DFT results

Task: estimate the DFT (LDA) result for fcc Ni.
Answer: elastic constant C12 205.2 GPa, elastic constant C44 154.5 GPa, maximum local spin moment 0.597 μB, νH 0.306, longitudinal wave velocity of the polycrystalline aggregate 6.424 km s⁻¹ and isotropic aggregate VS 3.395 km s⁻¹
When it is measured, the C12 is 143.2 GPa (single crystal, 303 K, rectangular parallelepiped resonance), the C44 is 118 GPa (fcc, single crystal, 298 K), the ordered moment is 0.62 μB (for Ni, neutron scattering), the Poisson's ratio is 0.3 (annealed), the longitudinal speed of sound is 5.79 km/s and the transverse speed of sound is 3080 m/s (fcc).

Q: What does HSE06@PBE give for In2AlN3 (space group P3m1) (+1% biaxial strain in the (0001) plane)?
A: The calculated Eg^dir is 1.235 eV.

Task: estimate the DFT (LDA) result for trigonal AgCu5Cl6 (space group P3m1, #156).
Answer: B0 67 GPa

Q: What does DFT (PBE) give for monoclinic ordered GaSb0.75As0.25 (space group Cm, #8) (+1% biaxial strain in the (001) plane)?
A: The maximum first-shell bond length around antimony is 2.718 Å and the lattice strain Δd/d0 of the (001) planes is -0.711 %.

Q: What does r2SCAN+D3(BJ) give for tetragonal SnCuO2 (space group P4mm, #99)?
A: The DOS near EF (about ±0.2 eV) is 0.240 states/eV per atom and the ⟨vF⟩ is 5.089 10⁵ m/s.

Q: What does PBE+D3(BJ) give for β-tridymite SiO2 (space group P6_3/mmc, #194)?
A: The conduction-band effective mass is 0.60 m0.
In experiments on SiO2 (amorphous), the electron mass is 0.5 m_e (film, tunnelling effective mass, thermally grown thin oxide, Fowler-Nordheim tunnelling).

Q: What does DFT (PBEsol) give for orthorhombic ordered Sn0.25Ge0.25Si0.5O2 (space group Cmm2, #35) (+3.6% uniaxial strain along [100])?
A: The maximum first-shell bond length around silicon is 1.917 Å.

Task: estimate the DFT (PBEsol) result for tetragonal ScTaO4 (space group P-4m2, #115) (remark: without LO-TO splitting).
Answer: ω_max(Γ) 682 cm-1

Task: estimate the PET-OMat-S (machine-learned potential) result for a 2D slab of SnSc2Te4.
Answer: frequency of the lowest Γ-point optical mode (negative values denote imaginary frequencies) 33.52 cm-1

Q: What does SevenNet-l3i5 (machine-learned potential) give for monoclinic MoReC2S2 (space group P2/m, #10) (remark: without LO-TO splitting)?
A: The ω_max(Γ) is 859 cm-1.

Q: What does DFT (PBE) give for monoclinic InGaAlP3 (space group Cm, #8) (Cm order with 57% unlike pairs)?
A: The calculated density is 3.730 g/cm3, the mean NN distance is 2.408 Å, the lattice constant a is 6.924 Å, the lattice parameter b is 12.00 Å, the c lattice constant is 6.925 Å and the β (conventional cell) is 109.5 deg.

Q: What does WC give for monoclinic W2PtSi3 (space group Cm, #8)?
A: The DOS near EF (about ±0.2 eV) is 0.462 states/eV per atom.

Q: What does DFT (PBE) give for trigonal ScIn3O6 (space group P-3m1, #164) (+1.6% uniaxial strain along [11-20])?
A: The cell volume per atom is 13.7 A^3/atom.

Q: What does MACE-MPA-0 (machine-learned potential) give for CaAgGaSb2 (space group P3m1) (+2% biaxial strain in the (0001) plane, other dimensions held)?
A: The energy relative to the unstrained structure is 6.507 meV per atom and the ⟨σ∥⟩ (tension positive) is 1.798 GPa.

Task: estimate the DFT (LDA) result for SnGe3TeSe3 (space group Pm) (+2.4% biaxial strain in the (001) plane).
Answer: calculated Eg^dir 0.511 eV

Task: estimate the DFT (r2SCAN) result for trigonal CuGaS2 (space group P3m1, #156).
Answer: DOS near EF (about ±0.2 eV) 0.063 states/eV per atom